Formula  Symmetry  Case  Functional  Remark  Result  lab value
BiAlS3  No. 11  -  r2SCAN  -  formation energy -0.82 eV atom⁻¹  -
Sn2PtS6  No. 164  on the lattice of Sn2PtSe6  r²SCAN+rVV10  -  frequency of the lowest Γ-point optical mode (negative values denote imaginary frequencies) 10.30 cm-1  -
Al6P3AsSb2  No. 156  -  mBEEF  -  hole effective mass mh* harmonically averaged over directions 0.313 m0  -
Sr2AgSb  No. 166  -  PET-OMat-S (machine-learned potential)  without LO-TO splitting  highest Γ-point phonon frequency 110 cm-1  -
TiHg  No. 123  -  PBEsol  -  net magnetization 0.25 μB per atom  -
Tl3TeCl  No. 12  -  r²SCAN+rVV10  -  frequency of the lowest Γ-point optical mode (negative values denote imaginary frequencies) 14.04 cm-1  -
Ga7P4As3  No. 160  on the lattice of Al7P4As3  PBEsol  without LO-TO splitting  highest Γ-point phonon frequency 369 cm-1  -
Pt3SSe2Te3  No. 156  -  rVV10  -  elastic stiffness constant C33 44.21 GPa; elastic stiffness constant C44 23.82 GPa; ν_VRH 0.280  -
TaAg2Ga3  No. 99  -  HSE06  doubtful  electronic density of states near the Fermi level (within about 0.2 eV) 0.360 states/eV per atom  -
Ba3Lu2O7  No. 139  -  r²SCAN+D3(BJ)-ATM  -  formation energy -3.04 eV atom⁻¹  -
SrCuH3  No. 36  at 2.5 GPa  PBEsol  -  frequency of the lowest Γ-point optical mode (negative values denote imaginary frequencies) 107.3 cm-1  -
Ba2AuP  No. 225  -  r²SCAN+D3(BJ)  -  average electron effective mass 0.17 m0  -
Nb2IrPt5  No. 139  -1% uniaxial strain along [100]  PET-OMat-S (machine-learned potential)  -  mean atomic volume 15.8 Å^3/atom  -
BaMg2H6  No. 123  -  HSE06  without LO-TO splitting  highest Γ-point phonon frequency 1791 cm-1  -
Ti2CuAl  No. 38  -  r²SCAN+SOC  -  mean atomic volume 15.5 Å^3/atom  -
PtAuAg2  No. 187  -  SevenNet-0 (machine-learned potential)  -  elastic stiffness constant C44 14.94 GPa; ν_VRH 0.429; polycrystalline P-wave velocity 3.301 km s⁻¹; aggregate shear-wave velocity VS 1.166 km s⁻¹; θD from elastic constants 152.7 K  -
Zr2InC  No. 166  -  PBEsol  -  θD from elastic constants 425.1 K  -
LiScAgGa  No. 119  -  Hartree-Fock+SOC  -  mean atomic volume 18.3 Å^3/atom  -
3R-silver indium oxide  -  -  optB86b-vdW  -  mean atomic volume 14.9 Å^3/atom  volume = 14.63 Å³/atom (diffraction)
Cs2K3NaH4F2  No. 5  +1% biaxial strain in the (001) plane  HSE06  -  theoretical minimum vertical band gap 4.293 eV  -
TaMo4  No. 87  +2.4% biaxial strain in the (001) plane  EAM (force field)  without LO-TO splitting  highest Γ-point phonon frequency 233 cm-1  -
TaMoW6  No. 65  -  BLYP  -  formation energy -0.05 eV atom⁻¹  -
ScPd2Ag  P4/mmm  -  r2SCAN  without LO-TO splitting  highest Γ-point phonon frequency 210 cm-1  -
Zr6ScGa2C3  No. 12  -  MACE-MPA-0 (machine-learned potential)  without LO-TO splitting  highest Γ-point phonon frequency 532 cm-1  -
InAl5N4As2  No. 146  -  LDA  -  mean atomic volume 15.4 Å^3/atom  -
NbWMo2  No. 123  -  OFR2  -  electronic density of states near the Fermi level (within about 0.2 eV) 0.478 states/eV per atom; ⟨vF⟩ 7.297 10⁵ m/s  -
PbBrI  P21/m  -1% biaxial strain in the (100) plane  rVV10  -  strain energy 0.654 meV atom⁻¹; mean biaxial stress (tension positive) -0.264 GPa  -
Ag2In2Se3S  No. 6  +2% uniaxial strain along [010], other dimensions held  PBEsol  without LO-TO splitting  highest Γ-point phonon frequency 325 cm-1  -
YBiO2Se  No. 63  -  HSE06  -  formation energy -2.08 eV atom⁻¹  -
PbMgSnS3  No. 156  on the lattice of PbCdSnS3  HSE03  -  theoretical E_gap 0.63 eV  -
CaCdO2  No. 62  -  PBEsol  doubtful  static k value 20.3  -
Sc3NiZn2  P4/mmm  -  PET-OMat-S (machine-learned potential)  -  elastic stiffness constant C44 49.19 GPa; ν_VRH 0.291; polycrystalline P-wave velocity 5.119 km s⁻¹; aggregate shear-wave velocity VS 2.778 km s⁻¹; θD from elastic constants 353.5 K  -